Simulation summary

| Formula | Space group | Case | Functional | Remark | Result | lab value |
|---|---|---|---|---|---|---|
| TlNiGaF₆ | P312 | - | DD-RSH-CAM | - | net magnetization 0.22 μB/atom | - |
| Au6Cd | R-3 | - | PBEsol | - | formation enthalpy -0.04 eV/atom | - |
| Ba3V2O8 | R-3m | - | HSE06 | - | calculated minimum direct band gap 5.511 eV; optical transition energy (median) 9.378 eV | optical gap = 3.57 eV (powder, diffuse reflectance edge) |
| C₅H₈Cl₈V₂O₅ | P2₁/c | lattice parameters set to C₅H₈Cl₈Nb₂O₅ values | r2SCAN+D3(BJ) | - | K_0 3 GPa | - |
| A15 V₃Au | - | uniaxial strain ε = +2% along [110] | HSE06 | - | calculated electronic band gap 0.00 eV | unstrained V3Au (A15, Pm-3n): band gap = 0 eV (a metal, no gap) |
| ordered Sn₀.₃₇₅Si₀.₆₂₅C | P3m1 | - | rev-vdW-DF2 | - | mean atomic volume 13.3 Å3/atom | - |
| Ba4Al6O12Te | I-43m | - | r²SCAN | doubtful | hole conductivity effective mass (directional harmonic mean) 2.132 m_0 | - |
| Na₂ScBiSe₂S₂ | P2/m | under biaxial strain of +0.5% in the (001) plane | SevenNet-0+D3(BJ) (machine-learned potential) | - | mean atomic volume 22.9 Å3/atom | - |
| ordered In₀.₅Al₀.₅P₀.₅Sb₀.₅ | P3m1 | - | BEEF-vdW | - | Voigt–Reuss–Hill shear modulus 27.64 GPa; VRH-averaged elastic modulus E 70.23 GPa; elastic stiffness c11 91.16 GPa; elastic stiffness c12 35.10 GPa; elastic stiffness c13 23.69 GPa; elastic stiffness c33 112.0 GPa | - |
| Mg4CuPdGe2 | P-6m2 | - | PET-OMat-S (machine-learned potential) | - | K_0 65 GPa | - |
| CsPbIBr2 | Cmc21 | - | HSE06 | - | lattice parameter a 4.654 Å; length of lattice vector b 16.03 Å; lattice constant c 11.45 Å; mass density 4.876 g/cm3; mean NN distance 3.169 Å | - |
| NaAu₃HfTe₄ | P4̄3m | under biaxial strain of +1.2% in the (001) plane | r²SCAN | - | conduction-band effective mass 0.14 m_0 | - |
| BeCd₃S₄ | I4̄2m | - | PBEsol | - | K_0 70 GPa | - |
| Li₂MgTiS₄ | I4̄ | - | PBEsol | - | conduction-band effective mass 2.40 m_0 | - |
| C2H6Hg | P21/c | on the lattice of C2H6Zn | GLLB-SC | - | calculated minimum direct band gap 6.556 eV | - |
| W₂SO₅ | P4mm | shear strain of +2.4% between the [001] and [110] directions | HSE12 | - | calculated electronic band gap 1.97 eV | - |